Simulation summary

With r2SCAN, we obtain for LiSe2Y [R-3m] a density of 4.54 g/cm³, an energy above competing phases of -51 meV/atom and a cohesive energy of 4.65 eV/atom.
With PBE, we obtain for In2O4Sr [Fd-3m] a net magnetic moment of 0.00 μB per atom.
With r2SCAN, we obtain for Te4V5 [C2/m] (ISPIN = 1) a formation energy of -0.40 eV per atom.
With G0W0@r²SCAN, we obtain for cubic F6K2Si [Fm-3m] a least direct gap by G0W0 from r2SCAN of 12.97 eV and an excess of the least direct gap over the band gap by G0W0 from r2SCAN of 0.00 eV. In the lab, it shows an optical gap of 9.6 eV (powder, 7.3 K, exciton peak in synchrotron VUV luminescence excitation spectrum).
With r2SCAN, we obtain for Cu4KSe4 [Cmmm] a density of 4.77 g/cm³, an energy above competing phases of 8 meV/atom, a cohesive energy of 3.38 eV/atom and a states at Fermi level of 0.49 per eV per atom.
With r2SCAN, we obtain for double perovskite O6Sr2TaY an electronic permittivity by r2SCAN of 4.04.
Calculations on Cs3Sn3SrTl [Cc] with HSE06 yield a calculated least direct gap of 0.87 eV.
With r2SCAN, we obtain for Fe4P2Ti [P42/mnm] a density of 6.44 g/cm³, an energy above competing phases of 90 meV/atom, a cohesive energy of 4.79 eV/atom and a states at Fermi level of 0.64 per eV per atom.
With HSE06, we obtain for K2AlF5 [P4/mmm] a volume of 16.6 Å³ per atom. As measured, it has a volume of 16.45 Å³/atom (diffraction).
With r2SCAN, we obtain for CoFeLiO4 [Cm] a formation energy of -1.58 eV per atom.
Calculations on CaH3KO3 [P1] with r2SCAN yield a calculated least direct gap of 4.53 eV.
Calculations on Cl6MoW [R32] with r²SCAN+U+rVV10 yield a formation energy of -1.16 eV per atom.
Calculations on C4GeTa3W2 [P-6m2] (ISPIN = 1) with r2SCAN yield a density of 14.34 g/cm³, a cohesive energy of 7.75 eV/atom and a states at Fermi level of 0.35 per eV per atom.
Calculations on GdIr3 [Pm-3m] with r2SCAN yield a formation energy of -0.35 eV per atom.
With r2SCAN, we obtain for TiAg [P4/mmm] a net magnetic moment of 0.00 μB per atom.
With r2SCAN, we obtain for C2MoTi [R-3m] a density of 6.85 g/cm³, an energy above competing phases of 109 meV/atom, a cohesive energy of 6.91 eV/atom and a states at Fermi level of 0.31 per eV per atom.
With r2SCAN, we obtain for gamma′-AlNi3 a formation energy of -0.42 eV per atom. Experiment gives AlNi3 (Pm-3m) a formation enthalpy of -150.8 kJ/mol (α').
Calculations on BaN6 [P21/m] with r²SCAN+rVV10 yield a density of 3.31 g/cm³, an energy above competing phases of 53 meV/atom and a cohesive energy of 4.72 eV/atom. Measurements on BaN6 (P21/m) find a density of 3.22 g/cm³.
With r2SCAN, we obtain for Al9Fe8Nb3 [P4/mmm] a density of 5.93 g/cm³, a cohesive energy of 4.62 eV/atom and a states at Fermi level of 0.515 per eV per atom.
Calculations on IrLaOsSi [Cmcm] with r2SCAN yield a volume of 19.1 Å³ per atom.
With HSE06+D3, we obtain for MgN2Th [R-3m] a calculated least direct gap of 3.05 eV, a density of 8.37 g/cm³ and an energy above competing phases of 113 meV/atom.
Calculations on Eu3PbO [Pm-3m] with r²SCAN+rVV10 yield a formation energy of -1.75 eV per atom.
With r²SCAN+rVV10, we obtain for Ba2PdO2I2 [I4/mmm] a net magnetic moment of 0.00 μB per atom.
Calculations on SmDy2O4I [Cmcm] with PBE yield a formation energy of -3.21 eV per atom.